Computed values

ordered InSe0.5S0.5 (P3m1, No. 156), at a pressure of 4.5 GPa by PET-OMAD-S+D3(BJ) (machine-learned potential) → volume per atom 23.6 Å³/atom
MgTiO3 (R3m) by vdW-DF-cx → electron band mass 0.45 m_e
Re3V3Pt2 (P-6m2, No. 187) by DFT-LDA → volume per atom 13.8 Å³/atom
ordered Ge0.5Sn0.5O (P21/m, No. 11) by rev-vdW-DF2 → volume per atom 16.4 Å³/atom
TiHf3C3N (R3m, No. 160), +2% biaxial strain parallel to (0001), zero out-of-plane strain by SevenNet-0 (machine-learned potential) → strain energy 16.85 meV/atom, average in-plane normal stress (+ tensile, − compressive) 10.98 GPa
LiF (Fm-3m) by WC (remark: doubtful) → hole effective mass (harmonic mean over directions) 2.294 m_e
CsGeI3 (P21/m, No. 11), fixed RbGeI3 cell by DFT (PBE) → calculated smallest direct gap 2.586 eV [measured: unstrained CsGeI3 (R3m): band gap 1.6 eV]
β-NaS, ε_biax = +3% in the (0001) plane by GW (G0W0@PBEsol) → calculated smallest direct gap 2.950 eV
Zn3SSeTe (P3m1, No. 156), +1.5% biaxial strain parallel to (0001), zero out-of-plane strain by GLLB-SC → hole effective mass (harmonic mean over directions) 0.257 m_e
Be2NiAgAl2 (Pm, No. 6), at a pressure of 12 GPa by LAK → density of states N(E) averaged over approximately EF ± 0.4 eV 0.277 states/eV per atom
MnFePtNi5 (Pmm2, No. 25) by r2SCAN meta-GGA → net magnetization 1.34 μB per atom
ordered SrZr0.5Hf0.5O3 (I4/m, No. 87) by DFT (PBE) → density ρ 6.391 g/cm³, ⟨dNN⟩ 2.197 Å, a-axis length 5.797 Å, lattice constant c 8.364 Å, shortest interatomic distance involving Zr 2.101 Å